Simulation summary

Q: What does HSE06 give for YLiTe2 [R-3m]?
A: The theoretical smallest direct gap is 2.921 eV and the hole mass (harmonic mean over directions) is 0.509 m_e.

Task: estimate the DD-r2SCANH result for KNbO3 [R-3].
Answer: theoretical smallest direct gap 6.926 eV

Task: estimate the LDA result for SnCaSSe [Pmm2].
Answer: theoretical smallest direct gap 0.204 eV

Task: estimate the HSE12 result for famatinite-type Ga3InN4.
Answer: theoretical smallest direct gap 2.532 eV
As measured, In0.25Ga0.75N (alloy, wurtzite, P63mc) has a band gap of 2.71 eV (film, spectroscopic ellipsometry).

Task: estimate the PBEsol+SOC result for TaRb3Se2Po2 [Fmm2].
Answer: theoretical smallest direct gap 1.116 eV

Task: estimate the HSE03 result for IrSbAs [P2_1/c].
Answer: theoretical smallest direct gap 1.201 eV

Q: What does PBE0 give for pyrite-type SiN2 (+2.4% biaxial strain in (001), no Poisson relaxation)?
A: The theoretical smallest direct gap is 7.863 eV.

Q: What does HSE06 give for AlIn4AuTe8 [P-42m]?
A: The theoretical smallest direct gap is 1.050 eV.

Task: estimate the HSE06 result for BeZnS2 [P3m1] (-3% uniaxial strain along [1-100], other dimensions held).
Answer: theoretical smallest direct gap 4.299 eV

Task: estimate the LDA (VWN) result for Ir4As4TeSe3 [R3].
Answer: theoretical smallest direct gap 1.486 eV

Q: What does HSE06 give for BaTiF6 (barium fluorotitanate) [Fm-3m]?
A: The theoretical smallest direct gap is 7.269 eV.

Task: estimate the DD-PBE0 result for Zn2SiO4-III [Pnma] (+0.5% biaxial strain in the (010) plane).
Answer: theoretical smallest direct gap 6.306 eV
As measured, unstrained Zn2SiO4 (willemite, R-3) has a band gap of 5.4 eV.

Task: estimate the MVS result for CsScSeTe [R3m] (on the lattice of CsYSeTe).
Answer: theoretical smallest direct gap 2.098 eV

Task: estimate the evGW0@r2SCAN result for Pb3Ge3S2Se2Te2 [Cm] (same cell size and shape as Sn3Ge3S2Se2Te2).
Answer: theoretical smallest direct gap 0.575 eV

Q: What does WC give for CdTe (cadmium(II) telluride) (+2% (111) biaxial strain)?
A: The theoretical smallest direct gap is 0.483 eV.
Measurements on unstrained CdTe (F-43m) find a band gap of 1.56 eV (bulk).

Task: estimate the rVV10 result for Sc2SSe2 [R-3m].
Answer: theoretical smallest direct gap 1.704 eV